DFT results

PBEsol run on Sc2NAs (P3m1) finished: theoretical smallest direct gap = 1.038 eV
r2SCAN run on Pb2SeTe (P4mm), +0.5% uniaxial strain along [001] finished: theoretical smallest direct gap = 0.728 eV [measured: unstrained PbSe0.5Te0.5 (alloy, Fm-3m): band gap 0.3 eV (300 K, optical gap)]
HSE06@PBE run on MgHfSi2O7 (C2), biaxially strained by +2.4% in the (010) plane finished: theoretical smallest direct gap = 6.646 eV
PBEsol run on CsSnI2Br perovskite (P4/mmm), +1.5% uniaxial strain along [100], other dimensions held (remark: doubtful: the gap is so narrow that the bands may be crossed or inverted) finished: theoretical smallest direct gap = 0.100 eV [measured: CsSnI2Br (alloy, Pm-3m): band gap 1.37 eV (film, optical absorption onset)]
PBEsol run on cubic ZrOS finished: theoretical smallest direct gap = 3.034 eV
HSE06 run on ZrS2 (P42/nmc) finished: theoretical smallest direct gap = 1.707 eV
SCAN run on BaCaTi2O6 (P4mm) finished: theoretical smallest direct gap = 2.459 eV
HSE06@PBE run on YNbO4 (I-4m2) finished: theoretical smallest direct gap = 4.324 eV [measured: YNbO4 (monoclinic fergusonite, C2/c): band gap 4.55 eV (powder, UV-vis diffuse reflectance)]
WC run on MgCdZn2O4 (Amm2) finished: theoretical smallest direct gap = 0.696 eV
PBEsol+D3 run on InGaAl2O6 (R3) finished: theoretical smallest direct gap = 3.104 eV
HSE06 run on SiO2 (P6522), uniaxial strain ∥ [0001]: -0.75% finished: theoretical smallest direct gap = 7.497 eV [measured: unstrained SiO2 (P42/mnm): optical gap 8.75 eV (single crystal, 290 K, optical absorption threshold)]
GW (G0W0 from PBE) run on InF3 (Pm-3m) finished: theoretical smallest direct gap = 8.159 eV [measured: InF3 (R-3c): band gap 8.2 eV]
PBE run on ZrTiS6, free-standing 2D crystal, in-plane εxx = εyy = +4.5% finished: theoretical smallest direct gap = 0.768 eV
PBEsol run on MgZnO2 (R-3m) finished: theoretical smallest direct gap = 2.904 eV [measured: MgZnO2 (alloy, P63mc): band gap 4.5 eV (film)]
HSE06 run on CuAu-ordered Ga2AsSb finished: theoretical smallest direct gap = 0.469 eV [measured: GaAs0.5Sb0.5 (alloy, F-43m): band gap 0.81 eV]
HSE06@PBE run on In5BN6 (P31m) finished: theoretical smallest direct gap = 1.172 eV
rSCAN run on NaBiTi2O6 (P4/mmm) finished: theoretical smallest direct gap = 2.736 eV [measured: Bi0.5Na0.5TiO3 (rhombohedral perovskite, R3c): band gap 3.07 eV (powder, UV-vis absorption)]
HSE06 run on NaLi2CuO2 (I4mm) finished: theoretical smallest direct gap = 4.520 eV
GW (G0W0 from LDA) run on SnO2 (P42/nmc) finished: theoretical smallest direct gap = 2.277 eV [measured: SnO2 (P42/mnm): band gap 3.47 eV (298 K)]
GW (G0W0 from PBE) run on Ba2LaNbO6 (C2/m) finished: theoretical smallest direct gap = 4.670 eV
LAK run on InAlN2 (P3m1) finished: theoretical smallest direct gap = 1.629 eV [measured: Al0.5In0.5N (alloy, wurtzite, P63mc): optical gap 2.56 eV (film, sputtered on sapphire, degenerate n-type 10^20-10^21 cm-3, Burstein-Moss shifted)]
B3LYP run on CdHfO3 (R3c) finished: theoretical smallest direct gap = 4.527 eV
HSE06@PBE run on Ga2AlP3 (I-4m2) finished: theoretical smallest direct gap = 2.496 eV
revPBE+D3(BJ) run on LiSbF2Br2 (P4mm) finished: theoretical smallest direct gap = 1.344 eV
PBEsol+U run on TiO2 (Pnma), biaxially strained by +1% in the (010) plane finished: theoretical smallest direct gap = 3.490 eV [measured: unstrained TiO2 (anatase, I41/amd): smallest direct gap 3.5 eV]
HSE06 run on pyrite-type HInO2 finished: theoretical smallest direct gap = 3.360 eV [measured: HInO2 (Pmn21): optical gap 3.7 eV (at an unstated temperature, by diffuse reflectance, on a powder)]
GFN1-xTB (tight binding) run on GeSi2N4 (Pm), biaxially strained by +0.8% in the (001) plane finished: theoretical smallest direct gap = 3.940 eV
revPBE run on ZnHfO3 (R3c) finished: theoretical smallest direct gap = 3.714 eV
HSE06@PBE run on cubic K2Sn2O3, biaxially strained by +1.6% in the (111) plane finished: theoretical smallest direct gap = 1.893 eV
mBJ run on Ba4Te3Se (Pm-3m) finished: theoretical smallest direct gap = 2.352 eV
HSE06 run on CaCdZnS3 (P3m1), +2% biaxial (0001) strain at constant perpendicular cell length finished: theoretical smallest direct gap = 2.353 eV
GLLB-SC run on GeSe2 (I-42d) finished: theoretical smallest direct gap = 2.833 eV [measured: GeSe2 (P21/c): band gap 2.5 eV (crystalline)]